We ran PBEsol on ordered CdSe₀.₂₅Te₀.₇₅ (No. 6) (-1% (001) biaxial strain) and found that its strain-induced change in total energy is 1.290 meV per atom and its mean biaxial stress (tension positive) is -0.633 GPa. We ran PBEsol on Nb₆IrNi (No. 200) and found that its V/N is 16.3 A^3/atom. We ran LDA on Ru2CoAl3 (P4/mmm) and found that its formation energy per atom is -0.65 eV/atom. We ran PBEsol on Nb₂H (No. 21) and found that its bulk modulus is 188 GPa. When Mg0.25Zn0.75O (alloy, P63mc) is measured, the band gap is 3.83 eV (film, optical absorption). We ran PBEsol on ordered Mg₀.₂₅Zn₀.₇₅O (No. 156) (uniaxial ε_[0001] = +2.25%, ε_⊥ = 0) and found that its calculated E_g (direct) is 1.078 eV. When ordered ZrIn₀.₅Al₀.₅ (No. 123) is calculated with SCAN, the near-Fermi-level density of states (DOS, window half-width ≈ 0.2 eV) is 0.608 states/eV per atom and the average v_F is 4.383 10⁵ m/s. When ordered Rb₀.₅Li₀.₅I (No. 71) is calculated with r²SCAN+D3(BJ)-ATM (remark: doubtful: it includes the strain energy of another functional's geometry), the formation energy per atom is -1.74 eV/atom. When TaSi5Mo2Ru4 (I4/mmm) is calculated with r²SCAN+SOC, the calculated band-gap energy is 0.00 eV.